Calculated properties

HfTeSe4 (C2/m) by DFT (LDA) -> calculated smallest direct gap 0.556 eV
dicalcium stannate (Ca2SnO4) (Pbam), (100) in-plane biaxial strain of +1% by PBEsol+D3(BJ) -> calculated smallest direct gap 2.753 eV [experimental value: unstrained Ca2SnO4 (Pbam): band gap 5.05 eV]
CaF2 (Fm-3m), +0.5% uniaxial strain along [111] by DD-r2SCANH -> calculated smallest direct gap 12.96 eV [experimental value: unstrained CaF2 (Fm-3m): smallest direct gap 12.1 eV (far-UV reflectance)]
AgLiWO4 (I-4), cell parameters taken from NaLiWO4 by GW (G0W0 from HSE06) -> calculated smallest direct gap 5.934 eV
C38H22 (P21/c) by GW (G0W0 from r2SCAN) -> calculated smallest direct gap 2.663 eV
γ-tellurium(IV) oxide, +6.75% [010]/[100] shear strain by DFT (LDA) -> calculated smallest direct gap 3.193 eV [experimental value: unstrained TeO2 (alpha-TeO2 (paratellurite), P41212): smallest direct gap 3.79 eV (powder, diffuse reflectance spectroscopy)]
magnesium metasilicate (MgSiO3) (P21/c), (100) in-plane biaxial strain of +1% by DD-PBE0 -> calculated smallest direct gap 8.490 eV [experimental value: unstrained MgSiO3 (enstatite, Pbca): band gap 8.8 eV (300 K, normal-incidence specular reflectance)]
BaSiO3 (P212121), +1.2% biaxial strain in the (001) plane by hybrid DFT (HSE06) -> calculated smallest direct gap 6.431 eV, median energy of optical transitions 13.11 eV